Calculated properties

Within PET-MAD-S 1.6+D3(BJ) (machine-learned potential), monoclinic ordered Sc0.4In0.2Al0.4N [C2/m] is found to have a volume per atom of 10 Å3/atom.
MnZn3 [P63/mmc] was studied in MACE-MPA-0 (machine-learned potential), where its volume per atom equals 14 Å3/atom. Measurements on MnZn3 (Pm-3m) find a volume of 14.38 Å³/atom (diffraction).
NbSn2S3Se3 [P3m1] was studied in DFT-LDA, where its volume per atom equals 22 Å3/atom.
Within AM05, hexagonal LiGaGe [P63mc] (biaxial ε∥ = -1%, (0001) plane) is found to have a volume per atom of 17 Å3/atom. Experimentally, unstrained LiGaGe (P63mc) has a volume of 17.07 Å³/atom (diffraction).
Ti2MoWCN [Imm2] (+0.5% biaxial strain in the (001) plane) was studied in SevenNet-l3i5 (machine-learned potential), where its volume per atom equals 13 Å3/atom.
Within MACE-MPA-0 (machine-learned potential), monoclinic La2NiSnO6 [P21/c] is found to have a volume per atom of 13 Å3/atom.
rhombohedral Pd3Ni4 [R-3m] (treated as non-magnetic) was studied in DFT (PBE), where its volume per atom equals 13 Å3/atom.
tetragonal ordered Ca0.5Sr0.5O [P4/mmm] was studied in SevenNet-l3i5 (machine-learned potential), where its volume per atom equals 18 Å3/atom.
Within PBE+D3(BJ), hexagonal TaMoS4 [P-6m2] (biaxial ε∥ = -1.2%, (0001) plane) is found to have a volume per atom of 18 Å3/atom.
Within PET-MAD-S 1.6 (machine-learned potential), MoAl5 [P6322] is found to have a volume per atom of 15 Å3/atom. Experiment gives it a volume of 15.43 Å³/atom (diffraction).
Within DFT (PBEsol), rhombohedral Hf2Ta3C5 [R-3m] (ε_[1-100] = -1%, uniaxial) is found to have a volume per atom of 11 Å3/atom.
Within DFT (PBE), B2 CdAu [Pm-3m] is found to have a volume per atom of 19 Å3/atom. Experimentally, it has a volume of 18.30 Å³/atom (diffraction).
LaScAl2O6 [P4/mmm] was studied in DFT (PBE), where its volume per atom equals 10 Å3/atom.
Within DFT (PBEsol), orthorhombic ordered Hf0.25Zr0.25Ti0.5O2 [C222] (biaxial ε∥ = -0.75%, (001) plane) is found to have a volume per atom of 13 Å3/atom.
orthorhombic Ba4TiMn3O12 [Cmmm] was studied in PBE+U, where its volume per atom equals 13 Å3/atom.
orthorhombic KYGa2Sb2 [Pmm2] (at 4.5 GPa) was studied in DFT (PBE), where its volume per atom equals 26 Å3/atom.